Computed values

We ran r2SCAN+U on KMnF2 (space group Pmmm) and found that its formation energy is -2.35 eV/atom.

When SrPdBi (space group Pnma) is calculated with GGA-PBE, the formation energy is -0.75 eV/atom.

When LaBiO2Te (space group I4mm) is calculated with r2SCAN+rVV10, the formation energy is -2.16 eV/atom.

When Th2C2Br (space group C2/m) (nonmagnetic calculation) is calculated with r2SCAN+rVV10, the formation energy is -0.91 eV/atom.

When Ba3Zr2TeO9 (space group P-3m1) is calculated with r²SCAN, the formation energy is -3.00 eV/atom.

We ran r2SCAN+U on SrLaNiRuO6 (space group R3) and found that its formation energy is -2.40 eV/atom.

We ran r2SCAN+rVV10 on BaZrSe3 (space group Pm-3m) and found that its formation energy is -1.87 eV/atom.

We ran r²SCAN on LuNi2B2C (space group I4/mmm) and found that its formation energy is -0.55 eV/atom.

When Lu7P3S6 (space group P-31m) is calculated with r²SCAN, the formation energy is -2.11 eV/atom.

We ran GGA-PBE on BaNiS2 (space group P4/nmm) and found that its formation energy is -1.23 eV/atom.

We ran HSE06 on AgScSeS (space group R3m) and found that its formation energy is -1.37 eV/atom.

When PaZrAs2 (space group R-3m) (nonmagnetic calculation) is calculated with r²SCAN, the formation energy is -1.26 eV/atom.

We ran r2SCAN+rVV10 on Cs2Pt3Se4 (space group Fmmm) and found that its formation energy is -0.81 eV/atom.

When KScCl3 (space group Pnma) is calculated with r²SCAN, the formation energy is -2.19 eV/atom.

When PbMo6Se6S2 (space group P1) is calculated with r²SCAN, the formation energy is -0.67 eV/atom.

When WCrB4 (space group P6/mmm) is calculated with r²SCAN, the formation energy is -0.26 eV/atom.

When LiRhGeO4 (space group Imma) is calculated with r²SCAN, the formation energy is -1.68 eV/atom.

When Na3SrBiO5 (space group P-1) is calculated with r²SCAN, the formation energy is -1.81 eV/atom.

When Li2AgCuF6 (space group R-3) is calculated with r²SCAN, the formation energy is -2.19 eV/atom.

We ran r²SCAN on KSi2N3 (space group Cmc21) and found that its formation energy is -1.11 eV/atom.

When CsSnF5 (space group P4/mmm) is calculated with r2SCAN+rVV10, the formation energy is -2.92 eV/atom.

When YbNi4P2 (space group P42/mnm) is calculated with r²SCAN, the formation energy is -0.82 eV/atom.

We ran HSE06+D3 on AlOCl (space group Pca21) and found that its formation energy is -2.52 eV/atom. As measured, AlOCl (Pmmn) has a formation enthalpy of -794.8 kJ/mol (powder, 298 K, solution calorimetry).

When LuRhSn (space group Pnma) is calculated with r²SCAN, the formation energy is -0.90 eV/atom.

When CrWO4F2 (space group P1) is calculated with r2SCAN+U, the formation energy is -2.29 eV/atom.

We ran r²SCAN on PtIrF8 (space group P2) and found that its formation energy is -1.49 eV/atom.

When HfNiGe (space group Pnma) is calculated with r²SCAN, the formation energy is -0.78 eV/atom.

When Sr4MnO5 (space group R-3m) is calculated with r2SCAN+U, the formation energy is -2.77 eV/atom.

When Th7B2C3 (space group Pm) is calculated with GGA-PBE, the formation energy is -0.28 eV/atom.

We ran r2SCAN+rVV10 on B2O3 (space group Cmcm) and found that its formation energy is -2.54 eV/atom. Measurements on B2O3 (phase not stated) find a formation enthalpy of -1273.5 kJ/mol, or -2.6398 eV/atom (298.15 K, crystalline).

We ran r²SCAN on Hf2Pd2Sn (space group P4/mbm) and found that its formation energy is -0.67 eV/atom.

We ran r²SCAN on LiSn2P2 (space group R-3m) and found that its formation energy is -0.27 eV/atom.